- CdO10Pb6Te [C2221]: DFT (r2SCAN) total magnetic moment per atom 0.00 μ_B/atom
- BaI6In2Tl2 [I4/mmm]: r²SCAN+rVV10 total magnetic moment per atom 0.00 μ_B/atom
- La2NiOsSi6 [P4mm]: r²SCAN+rVV10 total magnetic moment per atom 0.00 μ_B/atom
- magnesium dithiocyanate (Mg(SCN)2) [Pm]: DFT (r2SCAN) total magnetic moment per atom 0.00 μ_B/atom
- Ge3LuO9Rb3 [Pna21]: DFT (r2SCAN) total magnetic moment per atom 0.00 μ_B/atom
- CoCu17Ni2Zr14 [P1]: DFT (r2SCAN) (remark: the magnetic order is undecided) total magnetic moment per atom 0.00 μ_B/atom
- Br3CsF [P4/mmm]: optB86b-vdW total magnetic moment per atom 0.00 μ_B/atom
- cesium calcium tribromide (CsCaBr3) [P63/mmc]: r²SCAN+rVV10 total magnetic moment per atom 0.00 μ_B/atom
- PbBiTe4 [P-3m1]: r²SCAN+rVV10 total magnetic moment per atom 0.00 μ_B/atom
- Al2CoRu [Fm-3m]: DFT-PBE total magnetic moment per atom 0.00 μ_B/atom
- SrHgO2 [R-3m]: DFT (r2SCAN) total magnetic moment per atom 0.00 μ_B/atom
- BrSr2Zn2 [P63/mmc]: DFT-PBEsol total magnetic moment per atom 0.00 μ_B/atom
- B2GdRh3 [P6/mmm]: DFT (r2SCAN) total magnetic moment per atom 1.21 μ_B/atom [measured: saturation moment per atom = 1.283 μB]
- HfTiCH2 [P3m1]: DFT (r2SCAN) total magnetic moment per atom 0.00 μ_B/atom
- BrCl2CsGe [P31]: r²SCAN+rVV10 total magnetic moment per atom 0.00 μ_B/atom
- La4OTe4 [P-43m]: r²SCAN+rVV10 total magnetic moment per atom 0.00 μ_B/atom
- CsCu3K2P2 [R-3m]: DFT (r2SCAN) total magnetic moment per atom 0.00 μ_B/atom
- CsBaLaF6 [I4mm]: DFT (r2SCAN) total magnetic moment per atom 0.00 μ_B/atom
- PtTl2 [I4/mcm]: DFT (r2SCAN) total magnetic moment per atom 0.00 μ_B/atom
- SrZnPF [P4/nmm]: DFT (r2SCAN) total magnetic moment per atom 0.00 μ_B/atom
- cubic perovskite lead hafnium oxide: r²SCAN+rVV10 total magnetic moment per atom 0.00 μ_B/atom
- CsF5Po [P4mm]: DFT-PBEsol total magnetic moment per atom 0.00 μ_B/atom
- Er2PdSn6 [Cmmm]: DFT (r2SCAN) (remark: 4f moments left out) total magnetic moment per atom 0.00 μ_B/atom
- HO7P2Tl5 [P1]: r²SCAN+rVV10 total magnetic moment per atom 0.00 μ_B/atom
- IrMgRh6 [Fm-3m]: DFT (r2SCAN) total magnetic moment per atom 0.00 μ_B/atom
- Er2Ge6Ni [Amm2]: DFT (r2SCAN) (remark: 4f moments left out) total magnetic moment per atom 0.00 μ_B/atom
- Ga2MgZr [P4/mmm]: DFT (r2SCAN) total magnetic moment per atom 0.00 μ_B/atom
- CGa6SnTa2 [R-3m]: DFT-PBEsol total magnetic moment per atom 0.00 μ_B/atom
- LiSbTe2 [R-3m]: DFT (r2SCAN) total magnetic moment per atom 0.00 μ_B/atom
- Br3GaSn [R-3]: optB86b-vdW total magnetic moment per atom 0.00 μ_B/atom
- CsRaSb [Pnma]: r²SCAN+rVV10 total magnetic moment per atom 0.00 μ_B/atom
- Sn2TaS2 [R3m]: DFT-PBE total magnetic moment per atom 0.00 μ_B/atom